Simulation summary

CuNbTe₂ (space group P2₁/m) by r2SCAN (remark: metallic, and in good metals electrons carry most of the heat) → K/μ 1.74, longitudinal elastic wave velocity (vl) 4.05 km/s, shear-wave speed cs 2.31 km/s, mean sound velocity vm 2.57 km/s, Debye temperature θD 270 K, κL,min 0.60 W/m·K
Ti₆ZnTe₂ (space group P6̄2m) by r2SCAN (remark: metallic, and in good metals electrons carry most of the heat) → K/μ 2.18, longitudinal elastic wave velocity (vl) 5.55 km/s, shear-wave speed cs 2.96 km/s, mean sound velocity vm 3.30 km/s, Debye temperature θD 376 K, κL,min 0.93 W/m·K
Li₆Sr₃Nb₂O₁₁ (space group Pmma) by r2SCAN → K/μ 1.75, longitudinal elastic wave velocity (vl) 6.42 km/s, shear-wave speed cs 3.65 km/s, mean sound velocity vm 4.06 km/s, Debye temperature θD 534 K, κL,min 1.5 W/m·K
Pu2C3 (space group I-43d) by r2SCAN (remark: metallic, and in good metals electrons carry most of the heat) → K/μ 1.45, longitudinal elastic wave velocity (vl) 4.25 km/s, shear-wave speed cs 2.55 km/s, mean sound velocity vm 2.82 km/s, Debye temperature θD 347 K, κL,min 0.89 W/m·K
barium magnesium tetrafluoride (space group Cmcm) by r2SCAN → K/μ 1.74, longitudinal elastic wave velocity (vl) 4.78 km/s, shear-wave speed cs 2.73 km/s, mean sound velocity vm 3.03 km/s, Debye temperature θD 372 K, κL,min 0.97 W/m·K [measured: BaMgF4 (orthorhombic, Cmc21): longitudinal speed of sound 4.807 km/s (293 K, Hill average of measured single-crystal constants, ultrasonic pulse), transverse speed of sound 2.704 km/s (293 K, Hill average of single-crystal constants, ultrasonic pulse), Debye temperature 367.4 K (293 K, from elastic constants, Hill average of measured single-crystal constants, ultrasonic pulse)]
delta-germanium disulphide by r²SCAN+rVV10 → K/μ 1.42, longitudinal elastic wave velocity (vl) 3.33 km/s, shear-wave speed cs 2.01 km/s, mean sound velocity vm 2.22 km/s, Debye temperature θD 230 K, κL,min 0.49 W/m·K [measured: GeS2 (amorphous): Debye temperature 170 K (low-temperature limit)]
Y4Pd2Ga5 (space group P2/m) by r2SCAN (remark: metallic, and in good metals electrons carry most of the heat) → K/μ 2.27, longitudinal elastic wave velocity (vl) 4.36 km/s, shear-wave speed cs 2.30 km/s, mean sound velocity vm 2.57 km/s, Debye temperature θD 276 K, κL,min 0.65 W/m·K
MgZn₂Cr₃O₈ (space group R3̄m) by r²SCAN+U (remark: metallic, and in good metals electrons carry most of the heat) → K/μ 2.24, longitudinal elastic wave velocity (vl) 7.72 km/s, shear-wave speed cs 4.08 km/s, mean sound velocity vm 4.56 km/s, Debye temperature θD 625 K, κL,min 1.9 W/m·K
Ti₆NS₂ (space group C2/m) by r2SCAN (remark: metallic, and in good metals electrons carry most of the heat) → K/μ 1.92, longitudinal elastic wave velocity (vl) 7.53 km/s, shear-wave speed cs 4.18 km/s, mean sound velocity vm 4.65 km/s, Debye temperature θD 581 K, κL,min 1.6 W/m·K
Ru₆ZnSi₅ (space group Immm) by r2SCAN (remark: metallic, and in good metals electrons carry most of the heat) → K/μ 2.31, longitudinal elastic wave velocity (vl) 6.87 km/s, shear-wave speed cs 3.60 km/s, mean sound velocity vm 4.03 km/s, Debye temperature θD 517 K, κL,min 1.5 W/m·K
NaNd₂OsO₆ (space group P2₁/c) by r2SCAN → K/μ 2.10, longitudinal elastic wave velocity (vl) 5.19 km/s, shear-wave speed cs 2.80 km/s, mean sound velocity vm 3.13 km/s, Debye temperature θD 396 K, κL,min 1.1 W/m·K
EuCoGe₃ (space group I4mm) by r2SCAN (remark: metallic, and in good metals electrons carry most of the heat) → K/μ 1.84, longitudinal elastic wave velocity (vl) 4.56 km/s, shear-wave speed cs 2.56 km/s, mean sound velocity vm 2.85 km/s, Debye temperature θD 323 K, κL,min 0.78 W/m·K
La2Ga2Sn (space group Cmcm) by r2SCAN (remark: metallic, and in good metals electrons carry most of the heat) → K/μ 1.52, longitudinal elastic wave velocity (vl) 4.27 km/s, shear-wave speed cs 2.53 km/s, mean sound velocity vm 2.80 km/s, Debye temperature θD 277 K, κL,min 0.57 W/m·K
LaNi₂P₂ (space group P4/nmm) by r2SCAN (remark: metallic, and in good metals electrons carry most of the heat) → K/μ 1.79, longitudinal elastic wave velocity (vl) 5.91 km/s, shear-wave speed cs 3.34 km/s, mean sound velocity vm 3.72 km/s, Debye temperature θD 445 K, κL,min 1.1 W/m·K [measured: LaNi2P2 (ThCr2Si2-type body-centred tetragonal, I4/mmm): Debye temperature 426 K (ceramic, calorimetric, low-temperature heat capacity)]
La₆Bi₃Sb₂Se (space group C2/m) by r²SCAN+rVV10 (remark: metallic, and in good metals electrons carry most of the heat) → K/μ 1.74, longitudinal elastic wave velocity (vl) 3.77 km/s, shear-wave speed cs 2.15 km/s, mean sound velocity vm 2.39 km/s, Debye temperature θD 219 K, κL,min 0.42 W/m·K
HfPd₆In₅ (space group Cmmm) by r2SCAN (remark: metallic, and in good metals electrons carry most of the heat) → K/μ 3.81, longitudinal elastic wave velocity (vl) 4.06 km/s, shear-wave speed cs 1.79 km/s, mean sound velocity vm 2.02 km/s, Debye temperature θD 232 K, κL,min 0.63 W/m·K
molybdenum(V) fluoride (space group C2/m) by r²SCAN+U+rVV10 → K/μ 1.30, longitudinal elastic wave velocity (vl) 3.03 km/s, shear-wave speed cs 1.87 km/s, mean sound velocity vm 2.06 km/s, Debye temperature θD 259 K, κL,min 0.67 W/m·K
FeNiP (space group P6̄2m) by r2SCAN (remark: metallic, and in good metals electrons carry most of the heat) → K/μ 2.18, longitudinal elastic wave velocity (vl) 6.18 km/s, shear-wave speed cs 3.30 km/s, mean sound velocity vm 3.69 km/s, Debye temperature θD 490 K, κL,min 1.4 W/m·K
KCu₃P₃O₈F₆ (space group C2/c) by r2SCAN → K/μ 2.18, longitudinal elastic wave velocity (vl) 3.97 km/s, shear-wave speed cs 2.12 km/s, mean sound velocity vm 2.37 km/s, Debye temperature θD 299 K, κL,min 0.82 W/m·K
Ba₈IrAu₂Zn (space group P2/m) by r2SCAN (remark: metallic, and in good metals electrons carry most of the heat) → K/μ 2.57, longitudinal elastic wave velocity (vl) 2.33 km/s, shear-wave speed cs 1.18 km/s, mean sound velocity vm 1.32 km/s, Debye temperature θD 108 K, κL,min 0.20 W/m·K
aluminium monotelluride (space group P6₃/mmc) by r²SCAN+rVV10 → K/μ 1.61, longitudinal elastic wave velocity (vl) 3.36 km/s, shear-wave speed cs 1.96 km/s, mean sound velocity vm 2.17 km/s, Debye temperature θD 205 K, κL,min 0.41 W/m·K
Ti₃VPt₁₂ (space group P4/mmm) by r2SCAN (remark: metallic, and in good metals electrons carry most of the heat) → K/μ 2.20, longitudinal elastic wave velocity (vl) 4.83 km/s, shear-wave speed cs 2.57 km/s, mean sound velocity vm 2.87 km/s, Debye temperature θD 346 K, κL,min 0.91 W/m·K
TaCoRhZn (space group F4̄3m) by r2SCAN (remark: metallic, and in good metals electrons carry most of the heat) → K/μ 2.60, longitudinal elastic wave velocity (vl) 5.15 km/s, shear-wave speed cs 2.60 km/s, mean sound velocity vm 2.91 km/s, Debye temperature θD 361 K, κL,min 1.0 W/m·K
MnAgAu (space group I4mm) by r2SCAN (remark: metallic, and in good metals electrons carry most of the heat) → K/μ 4.01, longitudinal elastic wave velocity (vl) 3.56 km/s, shear-wave speed cs 1.54 km/s, mean sound velocity vm 1.74 km/s, Debye temperature θD 202 K, κL,min 0.56 W/m·K
Gd₃AuO₆ (space group P1̄) by r2SCAN → K/μ 2.35, longitudinal elastic wave velocity (vl) 5.03 km/s, shear-wave speed cs 2.62 km/s, mean sound velocity vm 2.93 km/s, Debye temperature θD 361 K, κL,min 0.98 W/m·K
Sc₅P₃ (space group P6₃/mcm) by r2SCAN (remark: metallic, and in good metals electrons carry most of the heat) → K/μ 1.44, longitudinal elastic wave velocity (vl) 7.42 km/s, shear-wave speed cs 4.45 km/s, mean sound velocity vm 4.93 km/s, Debye temperature θD 560 K, κL,min 1.3 W/m·K
NbIr5Ga4 (space group P4/mmm) by r2SCAN (remark: metallic, and in good metals electrons carry most of the heat) → K/μ 2.65, longitudinal elastic wave velocity (vl) 4.97 km/s, shear-wave speed cs 2.49 km/s, mean sound velocity vm 2.80 km/s, Debye temperature θD 344 K, κL,min 0.94 W/m·K
ScZr₂As (space group Cmcm) by r2SCAN (remark: metallic, and in good metals electrons carry most of the heat) → K/μ 1.83, longitudinal elastic wave velocity (vl) 5.37 km/s, shear-wave speed cs 3.02 km/s, mean sound velocity vm 3.36 km/s, Debye temperature θD 362 K, κL,min 0.83 W/m·K
C₈H₁₆CoO₁₂ (space group P1̄) by r²SCAN+U+rVV10 → K/μ 2.59, longitudinal elastic wave velocity (vl) 4.35 km/s, shear-wave speed cs 2.20 km/s, mean sound velocity vm 2.46 km/s, Debye temperature θD 355 K, κL,min 1.1 W/m·K
Mn₆Si₂B (space group P6̄2m) by r2SCAN (remark: metallic, and in good metals electrons carry most of the heat) → K/μ 1.29, longitudinal elastic wave velocity (vl) 6.66 km/s, shear-wave speed cs 4.11 km/s, mean sound velocity vm 4.54 km/s, Debye temperature θD 591 K, κL,min 1.6 W/m·K
Mg₂(O₂)F₅ (space group Cmmm) by r2SCAN → K/μ 2.74, longitudinal elastic wave velocity (vl) 6.39 km/s, shear-wave speed cs 3.16 km/s, mean sound velocity vm 3.55 km/s, Debye temperature θD 476 K, κL,min 1.4 W/m·K
TiTeS (space group P3m1) by r²SCAN+rVV10 (remark: metallic, and in good metals electrons carry most of the heat) → K/μ 1.53, longitudinal elastic wave velocity (vl) 3.56 km/s, shear-wave speed cs 2.10 km/s, mean sound velocity vm 2.33 km/s, Debye temperature θD 242 K, κL,min 0.53 W/m·K